DFT results

optB86b-vdW predicts that Mg3MoP4 in Pmn21 has a calculated minimum direct band gap of 0.911 eV.

DFT-PBEsol predicts that rhombohedral HfSi5C6 in R3 (+3% biaxial strain in the (0001) plane, other dimensions held) has a calculated minimum direct band gap of 2.055 eV.

SCAN predicts that SnSi2 in I41/amd has a calculated minimum direct band gap of 0.308 eV.

DFT-HSE06 gives trigonal KAgZrF6 in P312 (at 10 GPa) a calculated minimum direct band gap of 5.220 eV.

DFT-HSE06 gives InAl3P2Bi2 in Cmm2 a calculated minimum direct band gap of 0.502 eV.

HISS predicts that trigonal zinc(II) sulfide (ZnS) in P3m1 (+1.6% biaxial strain in the (0001) plane) has a calculated minimum direct band gap of 3.801 eV. In the lab, unstrained ZnS (zincblende, F-43m) shows a band gap of 3.68 eV (300 K).

DFT-HSE06 predicts that orthorhombic Al6P5As in C222 has a calculated minimum direct band gap of 2.234 eV.

DFT-HSE06 gives rhombohedral Ba3La4O9 in R32 a calculated minimum direct band gap of 4.415 eV.

DFT-HSE06 gives trigonal ordered CdBeS0.5Se1.5 in P3m1 a calculated minimum direct band gap of 2.099 eV.

PBEsol+D3(BJ) gives tetragonal GaAl2BN4 in I-42m a calculated minimum direct band gap of 2.960 eV.

rev-vdW-DF2 predicts that CdI2-type SiS2 in P-3m1 (at 3 GPa) has a calculated minimum direct band gap of 1.977 eV.

HSE06+D3(BJ) gives alpha-platinic oxide in P63mc (+1% biaxial strain in the (0001) plane) a calculated minimum direct band gap of 3.565 eV.

DD-r2SCANH gives orthorhombic strontium monoaluminate (SrAl2O4) in Pnma (on the lattice of CaAl2O4) a calculated minimum direct band gap of 7.958 eV. As measured, unstrained SrAl2O4 (P21) has an optical gap of 6.5 eV (onset of fundamental absorption in VUV spectra).

B3PW91 predicts that tetragonal RbMgTlF4 in I4mm has a calculated minimum direct band gap of 5.782 eV.

DFT-HSE06 gives tetragonal Au2ZnSnTe4 in I-4 (on the lattice of Au2ZnGeTe4) a calculated minimum direct band gap of 0.210 eV.

HISS predicts that tetragonal zinc tin antimonide (ZnSnSb2) in I-42d (+1.5% biaxial strain in the (110) plane) has a calculated minimum direct band gap of 0.646 eV, an elastic strain energy of 4.753 meV atom⁻¹ and a mean in-plane normal stress in the tension-positive convention of 1.616 GPa. When unstrained ZnSnSb2 (chalcopyrite, I-42d) is measured, the band gap is 0.4 eV (298 K).

DFT (LDA) gives PtSeS in P2/m a calculated minimum direct band gap of 0.661 eV.

TM gives rhombohedral magnesium telluride (MgTe) in R3m a calculated minimum direct band gap of 2.828 eV. In the lab, MgTe (F-43m) shows a band gap of 3.5 eV (quoted in the Experimental column of Table 1).

PBEsol0 predicts that orthorhombic CdHgZnSe3 in Pmm2 has a calculated minimum direct band gap of 1.480 eV.

DFT-PBEsol predicts that orthorhombic Ag2GeS2Te in Cmc21 (+1.5% shear strain between [010] and [001]) has a calculated minimum direct band gap of 0.312 eV.

DFT-HSE06 predicts that orthorhombic silver sesquioxide (Ag2O3) in Fdd2 (-3% biaxial strain in the (100) plane, other dimensions held) has a calculated minimum direct band gap of 2.266 eV, an elastic strain energy of 16.74 meV atom⁻¹ and a mean in-plane normal stress in the tension-positive convention of -7.537 GPa.

DFT-r2SCAN gives SrSiO3 in Pm-3m (at 5 GPa) a calculated minimum direct band gap of 4.801 eV.

DFT-r2SCAN predicts that Ca2ThS4 in Cmmm (-4.5% uniaxial strain along [001]) has a calculated minimum direct band gap of 2.917 eV.

DFT (LDA) predicts that orthorhombic Rb2TlPO4 in Imm2 has a calculated minimum direct band gap of 3.758 eV.